We ran PBE on ordered Mg0.2Zn0.8S (R3m) (+3% (0001) biaxial strain) and found that its hole mass (harmonic mean over directions) is 0.485 m_e.

When Ge5PbSi3Zr (P1) is calculated with PET-OMat-S (machine-learned potential), the lowest optical phonon at the zone centre (negative if imaginary) is 37.93 cm⁻¹.

When cotunnite-type barium iodide (+4.5% equibiaxial strain in (001), other strain components zero) is calculated with PBE, the theoretical band gap is 3.63 eV.

When Co2FeNi (P4mm) is calculated with SevenNet-0 (machine-learned potential), the lowest optical phonon at the zone centre (negative if imaginary) is 120.0 cm⁻¹.

When CoCuPt (P63/mmc) (on the lattice of CoCuIn) is calculated with PBE, the density of states within about 0.2 eV of the Fermi level is 1.406 states/eV per atom, the spin polarisation near the Fermi level is -72.63 % and the largest spin moment on one atom is 2.033 μB.

When a 2D form of SSeSn is calculated with HSE06 (remark: doubtful), the electron affinity is 5.26 eV.

When In6LaSc (P4/mmm) is calculated with SevenNet-l3i5 (machine-learned potential), the shear modulus (Hill average) is 13.35 GPa, the Young's modulus (Hill average) is 36.92 GPa, the elastic constant C11 is 66.12 GPa, the elastic constant C12 is 46.31 GPa, the elastic constant C13 is 44.55 GPa and the elastic constant C33 is 68.05 GPa.

We ran PBE on ordered Ga0.25Al0.75N (Cm) (-1.5% equibiaxial strain in (001), other strain components zero) and found that its theoretical smallest direct gap is 3.804 eV. Experimentally, Ga0.25Al0.75N (alloy, wurtzite, P63mc) has a band gap of 5.25 eV (film, 300 K, deep-UV photoluminescence).

We ran MACE-MPA-0 (machine-learned potential) on In2Pt (Fm-3m) and found that its volume is 22.7 Å³/atom. Experimentally, it has a volume of 21.48 Å³/atom (diffraction).

We ran PBE on Cd2HgS2Se (P3m1) and found that its energy of formation is -0.50 eV/atom.

When Ga2InP3 (P3m1) is calculated with PBEsol, the density is 4.406 g/cm³, the mean distance to the nearest neighbour is 2.380 Å, the lattice constant a is 3.945 Å, the lattice constant c is 9.707 Å and the mean distance from the P site to its 4 nearest neighbours is 2.421 Å.

We ran PBE on cubic lanthanum aluminate (Pm-3m) (-4.5% strain applied along the [111] axis) and found that its theoretical band gap is 3.31 eV. Experiment gives unstrained LaAlO3 (perovskite, R-3c) a band gap of 5.6 eV.